DFT results

- VWO₅ (space group I4mm): DFT (PBEsol) volume 16.5 Å³/atom
- CoSi3P3 (space group P21): DFT (PBE) magnetic moment 0.00 μB/atom
- In₃P₂Sb (space group C222₁): PBE+D3(BJ) (remark: doubtful: it includes the strain energy of another functional's geometry) formation energy -0.12 eV/atom
- ZrNbN₂ (space group P6̄m2), +3.6% strain along the [112̄0] axis, no transverse cell relaxation: SCAN density of states within about 0.2 eV of the Fermi level 0.433 states/eV per atom, mean Fermi velocity 4.091 10⁵ m/s
- δ-molybdenum mononitride (space group P6₃mc), biaxially strained by -3% in the (0001) plane, cell otherwise fixed: DFT-LDA density of states within about 0.4 eV of the Fermi level 0.402 states/eV per atom, energy relative to the unstrained cell 48.49 meV/atom, mean in-plane stress, positive in tension -28.85 GPa
- Al2PAs (space group R3m), -0.5% uniaxial strain along [0001]: MACE-MPA-0 (machine-learned potential) energy relative to the unstrained cell 0.228 meV/atom, uniaxial stress, positive in tension -0.666 GPa
- NbSiC2 (space group P63mc), at 8 GPa: DFT (PBE) lattice constant a 3.183 Å, lattice constant c 10.89 Å, density 5.038 g/cm³, mean distance to the nearest neighbour 1.939 Å, shortest distance from Nb to its first shell of neighbours 2.031 Å, longest distance from Nb to its first shell of neighbours 2.174 Å
- MgCd₃Zn₄O₈ (space group Pm), uniaxial strain ∥ [001]: +0.75%: DFT (PBEsol) longest distance from O to its first shell of neighbours 2.218 Å, mean transverse strain -0.288 %
- Fe2NiSn (space group Ama2): PET-OMat-S (machine-learned potential) formation energy -0.02 eV/atom
- TaTiO₄ (space group Cmmm), biaxially strained by +1.5% in the (100) plane: DFT (PBE) magnetic moment 0.13 μB/atom
- orthorhombic Sr2Si (space group Pnma), -0.75% biaxial strain in the (010) plane: DFT (PBE) lattice constant a 8.069 Å, lattice constant b 5.179 Å, lattice constant c 9.538 Å, density 3.388 g/cm³, mean distance to the nearest neighbour 3.190 Å, shortest distance from Si to its first shell of neighbours 3.166 Å [measured: Sr2Si (Pnma): a = 8.11, b = 5.15, c = 9.54 Å (diffraction, on the paper's own axes)]
- Zn₃TlPAs₂ (space group P6̄m2), biaxially strained by +1% in the (0001) plane: r2SCAN meta-GGA density of states within about 0.2 eV of the Fermi level 0.511 states/eV per atom, energy relative to the unstrained cell 1.493 meV/atom, mean in-plane stress, positive in tension 0.869 GPa
- ordered Hg₀.₅Zn₀.₅S (space group P3m1), biaxially strained by +3% in the (112̄0) plane: DFT-LDA energy relative to the unstrained cell 13.31 meV/atom, mean in-plane stress, positive in tension 3.401 GPa
- Sc2CO (space group P-6m2): SevenNet-0 (machine-learned potential) (remark: without LO-TO splitting) highest zone-center phonon 510 cm-1
- TiSiO4 (space group P-3m1): PBEsol+U calculated smallest direct gap 3.562 eV
- lithium indium oxide (space group P3m1), using the LiGaO₂ cell parameters: GW (G₀W₀@PBE) calculated smallest direct gap 1.604 eV